calcium indium oxide (CaIn₂O₄) [I4/mmm] by DSH => computed band gap 2.70 eV; vs experimental value: CaIn2O4 (orthorhombic, Pnma): band gap = 3.88 eV (powder, diffuse reflectance)
TaMoCo5Ni [P4/mmm] by DFT-r2SCAN => average volume per atom 11.6 Å3/atom
C₇H₁₀O₅ [P1], at 4 gigapascals by HSE06+D3(BJ) => computed direct gap Eg,dir 6.598 eV
Cd2 Pb4 Se3 Te3 [Cm], at 1.5 gigapascals by DFT-HSE06 => average volume per atom 28.8 Å3/atom
vanadium-gallium (V₃Ga) [P6₃/mmc] by MACE-MPA-0 (machine-learned potential) => average volume per atom 13.8 Å3/atom
As2 S2 Te1 [I4/mmm] by DFT-r2SCAN => electronic density of states near the Fermi level (within about 0.2 eV) 0.305 states/eV per atom
Al5 Cu2 Ni2 Rh1 [P4mm] by DFT-PBEsol (remark: without LO-TO splitting) => maximum zone-center phonon frequency (no LO-TO splitting) 386 1/cm
Co1 Hf4 Zr1 [P4/mmm], -2.4% uniaxial strain parallel to [001] by DFT-PBEsol => average volume per atom 19.2 Å3/atom
As1 F1 O1 [Cc], (100) in-plane biaxial strain of +3% by DD-r²SCANH => computed band gap 7.59 eV
Cu1 Pd1 S1 Sb1 Se1 [Cmc2₁] by DFT-r2SCAN => average volume per atom 20.2 Å3/atom
Cu2CdIn2Se5 [Cm], -1.6% biaxial strain in the (001) plane by SevenNet-l3i5 (machine-learned potential) => average volume per atom 26.0 Å3/atom
magnesium fluorozirconate (MgZrF₆) [P4/mmm], P4/mmm-ordered, unlike-pair fraction 67% by DFT-PBEsol => average volume per atom 16.3 Å3/atom